First-principles data

crystal; space group; theory; remark; highest zone-center phonon [cm⁻¹]; observed
orthorhombic IrO4Ti; Cmmm, orthorhombic; PW91; without LO-TO splitting; 749; -
orthorhombic rubidium tantalate; Amm2, orthorhombic; PBE; without LO-TO splitting; 538; -
rhombohedral ordered GaP0.5As0.25Sb0.25; R3m, rhombohedral; r²SCAN; without LO-TO splitting; 371; -
cubic lutetium trifluoride; Pm-3m, cubic; PBE; "doubtful; without LO-TO splitting"; 418; LuF3 (Pnma): highest zone-centre phonon = 528 cm⁻¹ (295 K, polarized Raman)